* Fe$_{3}$Ge (space group Pm$\bar{3}$m, no. 221): r2SCAN meta-GGA largest atomic moment 2.73 μB, magnetisation 1.85 T, size of the spin polarisation at Fermi level 19 %, lead of parallel spins over the best other order 157 meV per magnetic atom; vs expt.: ordered moment 2.2 μB (for Fe, by magnetisation measurements), saturation moment per atom 1.65 μB (cubic)
* CoAs$_{2}$O$_{6}$ (space group P$\bar{3}$1m, no. 162): HSE06 hybrid DFT largest atomic moment 2.69 μB, magnetisation 0.00 T, lead of parallel spins over the best other order -6 meV per magnetic atom; vs expt.: ordered moment 2.66 μB (for Co, low-temperature neutron powder diffraction)
* Ir$_{8}$Fe$_{3}$ (space group C2/m, no. 12): r2SCAN meta-GGA largest atomic moment 3.17 μB, magnetisation 0.25 T, size of the spin polarisation at Fermi level 10 %, lead of parallel spins over the best other order -32 meV per magnetic atom
* Na4Fe3AlO8 (space group P1): r2SCAN meta-GGA largest atomic moment 3.61 μB, magnetisation 0.00 T, lead of parallel spins over the best other order -279 meV per magnetic atom
* V$_{2}$Ti$_{2}$AlN$_{3}$ (space group P6$_{3}$/mmc, no. 194): r2SCAN meta-GGA largest atomic moment 0.92 μB, magnetisation 0.00 T, size of the spin polarisation at Fermi level 0.00 %, lead of parallel spins over the best other order -53 meV per magnetic atom
* RhMn$_{5}$As$_{3}$ (space group Amm2, no. 38): r2SCAN meta-GGA largest atomic moment 4.03 μB, magnetisation 0.43 T, size of the spin polarisation at Fermi level 26 %, lead of parallel spins over the best other order -164 meV per magnetic atom
* PaUC2 (space group R-3m): r2SCAN meta-GGA largest atomic moment 0.82 μB, magnetisation 0.00 T, size of the spin polarisation at Fermi level 0.00 %, lead of parallel spins over the best other order -18 meV per magnetic atom
* OsLi$_{6}$N$_{4}$ (space group P4$_{2}$/nmc, no. 137): r2SCAN meta-GGA largest atomic moment 0.63 μB, magnetisation 0.00 T, lead of parallel spins over the best other order -13 meV per magnetic atom
* VMnP (space group Pnma): r2SCAN meta-GGA largest atomic moment 2.21 μB, magnetisation 0.00 T, size of the spin polarisation at Fermi level 0.00 %, lead of parallel spins over the best other order -71 meV per magnetic atom
* Nb$_{3}$MnS$_{6}$ (space group P6$_{3}$22, no. 182): r2SCAN+rVV10 largest atomic moment 4.07 μB, magnetisation 0.28 T, size of the spin polarisation at Fermi level 60 %, lead of parallel spins over the best other order 13 meV per magnetic atom
* Fe3Al3Sn2 (space group P-1): r2SCAN meta-GGA largest atomic moment 2.22 μB, magnetisation 0.00 T, size of the spin polarisation at Fermi level 0.00 %, lead of parallel spins over the best other order -41 meV per magnetic atom
* InSe2Sm4 (space group Cmcm): r2SCAN+rVV10 (remark: 4f moments left out; the magnetic order is undecided) largest atomic moment 0.08 μB, magnetisation 0.05 T, size of the spin polarisation at Fermi level 12 %
* ZrMn6Ga2Sn4 (space group P6/mmm): r2SCAN meta-GGA largest atomic moment 3.63 μB, magnetisation 0.00 T, size of the spin polarisation at Fermi level 0.00 %, lead of parallel spins over the best other order -16 meV per magnetic atom
* Co$_{3}$LuB$_{2}$ (space group P6/mmm, no. 191): r2SCAN meta-GGA largest atomic moment 0.57 μB, magnetisation 0.05 T, size of the spin polarisation at Fermi level 5 %, lead of parallel spins over the best other order -8.8 meV per magnetic atom
* Cr$_{4}$Cu$_{3}$YO$_{12}$ (space group Im$\bar{3}$, no. 204): r2SCAN meta-GGA largest atomic moment 2.08 μB, magnetisation 0.00 T, lead of parallel spins over the best other order -47 meV per magnetic atom
* GaBe$_{3}$Ti$_{2}$ (space group R$\bar{3}$m, no. 166): r2SCAN meta-GGA largest atomic moment 0.84 μB, magnetisation 0.00 T, size of the spin polarisation at Fermi level 0.00 %, lead of parallel spins over the best other order -12 meV per magnetic atom